DFT results

Compound, Space group, System, Functional, Remark, Result, lab value
CaFCl, P63/mmc, "biaxially strained by +2% in the (11-20) plane, cell otherwise fixed", PBE+D3(BJ), -, strain energy 4.948 meV atom⁻¹; mean in-plane stress σ∥ (positive = tensile) 2.048 GPa, -
NiSe, F-43m, -, AM05, -, density of states within about 0.2 eV of the Fermi energy 1.028 states/eV per atom; average vF 5.187 10⁵ m/s, -
TiNbCN, P4/mmm, -, DFT-PBEsol, -, heat of formation -1.24 eV/atom, -
TiMo2SiC4, P3m1, "P3m1 ordering, 30% unlike pairs", DFT-PBEsol, -, average volume per atom 12.1 Å³ per atom, -
WMoS4, -, "free-standing 2D crystal, uniaxial strain of +0.75% parallel to the shortest primitive vector", MACE-MPA-0 (machine-learned potential), -, "strain energy 0.747 meV atom⁻¹; σ2D (uniaxial, tensile positive) 1.071 N/m", -
Sn3SeTe2, P-3m1, under biaxial strain of -1.5% in the (0001) plane, DFT-PBE, -, strain energy 3.317 meV atom⁻¹; mean in-plane stress σ∥ (positive = tensile) -1.143 GPa, -
Cd2MgZnSe4, P2221, -, PBE+D3, -, electron effective mass m* 0.11 m_e, -
In2Ga2As3Sb, R3m, +0.75% uniaxial strain parallel to [0001], SevenNet-l3i5 (machine-learned potential), -, strain energy 0.332 meV atom⁻¹; σ_uniaxial (tensile > 0) 0.509 GPa, -
SnSiO4, Cmmm, under biaxial strain of -1.6% in the (100) plane, DFT-PBE, -, strain energy 8.429 meV atom⁻¹; mean in-plane stress σ∥ (positive = tensile) -8.332 GPa, -
SiGe, P1, -, DFT-r2SCAN, without LO-TO splitting, highest optical phonon frequency at Γ 447 cm⁻¹, "Si0.5Ge0.5 (diamond-type random alloy, Fd-3m): highest zone-centre phonon 490 cm⁻¹ (film, 300 K, Raman scattering)"
Ga4Te3Se, P-6m2, -, PBE+D3(BJ), -, heat of formation -0.35 eV/atom, -
RbF, P63/mmc, -, HSE06@PBE, -, "calculated direct gap Eg,dir 6.840 eV", RbF (Fm-3m): band gap 10.4 eV
MgTiO3, Pm-3m, -, mBJ, doubtful, direction-averaged hole mass mh (harmonic mean) 1.536 m_e, -
β-Si3N4, -, relaxed from P63/m, DFT-PBEsol, -, static εr 8.2, "static permittivity 7.9 (β, ceramic, 298 K)"
NbGe2Sb, R3m, -, SCAN, doubtful: it includes the strain energy of another functional's geometry, heat of formation 0.09 eV/atom, -
zinc-blende CdSe, F-43m, -, PET-OMat-S (machine-learned potential), -, average volume per atom 29.9 Å³ per atom, CdSe (P63mc): volume 28.05 Å³/atom (diffraction)
LuBiAl2O6, P4/mmm, constrained to the LaBiAl2O6 lattice, DFT-HSE06, -, calculated energy gap 3.63 eV, -
ZrTi3MoN5, R3m, -, DFT-PBEsol, -, average volume per atom 9.9 Å³ per atom, -
AlSn, P-6m2, -, DFT-r2SCAN, doubtful: it includes the strain energy of another functional's geometry, relative total energy (C2/m phase taken as zero) 25.00 meV atom⁻¹, -
CoNiSi4, R-3m, -0.8% uniaxial strain parallel to [0001], DFT-PBE, -, a 3.811 angstrom; lattice constant c 37.11 angstrom; mass per unit volume 4.910 g/cc; average nearest-neighbor distance 2.296 angstrom; shortest Co–neighbor distance in the first coordination shell 2.256 angstrom; longest Co–neighbour distance in the first coordination sphere 2.341 angstrom, -
Sr2HfTiO6, P4/mmm, +0.5% uniaxial strain along [100], DFT-PBEsol, doubtful, direction-averaged hole mass mh (harmonic mean) 1.252 m_e, -
V2NbN3, P-6, under biaxial strain of +0.75% in the (0001) plane, DFT-PBEsol, -, average volume per atom 10.0 Å³ per atom, -
Ti6SeS5, P-6m2, under biaxial strain of +1.5% in the (0001) plane, DFT-PBEsol, -, average volume per atom 14.9 Å³ per atom, -
InAl3O6, Cm, -, SevenNet-0 (machine-learned potential), without LO-TO splitting, highest optical phonon frequency at Γ 775 cm⁻¹, -
YSc4AlN6, P4mm, under biaxial strain of +2% in the (001) plane, DFT-PBEsol, -, average volume per atom 11.7 Å³ per atom, -
Mn3SnSeO8, Fdd2, -, PBE+U, -, a 5.287 angstrom; unit-cell edge length b 10.02 angstrom; lattice constant c 27.62 angstrom, -
westerveldite (FeAs), -, under biaxial strain of -2.4% in the (010) plane, WC, doubtful, density of states within about 0.2 eV of the Fermi energy 0.448 states/eV per atom, -
RbCaBr2I, Pmma, -, HSE06@PBE, -, calculated energy gap 4.41 eV, -
Ge2MoCrTe6, -, "free-standing 2D crystal, ε_biax = +2% in plane", DFT-PBE, -, VBM depth below vacuum 5.11 eV, -
BN, P63/mmc, initially NiAs-type, DFT (LDA), doubtful: it includes the strain energy of another functional's geometry, relative total energy (P-6m2 phase taken as zero) 1688 meV atom⁻¹, -
InAlO3, R3c, constrained to the GaAlO3 lattice, DFT-PBE, -, average nearest-neighbor distance 1.877 angstrom; average nearest-neighbor distance at the 6-coordinate In site 2.158 angstrom, -
Cd7S5Se2, R3m, "biaxially strained by -4.5% in the (0001) plane, cell otherwise fixed", Stillinger-Weber (force field), -, strain energy 50.46 meV atom⁻¹; mean in-plane stress σ∥ (positive = tensile) -7.513 GPa, -